We ran SevenNet-0 (machine-learned potential) on In7Sn3 [C2/m] (remark: doubtful: it relaxed to a cell whose proportions differ from the given one's by over 8%) and found that its volume is 27.7 Å³ per atom.
When HgO2Sr [P63/mmc] is calculated with rVV10, the volume is 20.8 Å³ per atom. As measured, HgO2Sr (P3221) has a volume of 20.14 Å³/atom (diffraction).
When Fe2RhRuSi4Sr2 [C222] is calculated with r²SCAN, the volume is 17.6 Å³ per atom.
We ran GGA-PBEsol on LaSbSiSn [Pmmm] and found that its volume is 24.3 Å³ per atom.
We ran GGA-PBEsol on ordered CsSnBr0.25Cl2.75 [Pm] and found that its volume is 31.4 Å³ per atom.
When ZrSe2 [R-3m] (at 1 GPa) is calculated with LDA, the volume is 24.2 Å³ per atom.
When In3Ir2Mg3Pt [P-62m] is calculated with MS-PBEl, the volume is 17.6 Å³ per atom.
We ran HSE06 on ZrTiN2O [C2/m] and found that its volume is 12.1 Å³ per atom.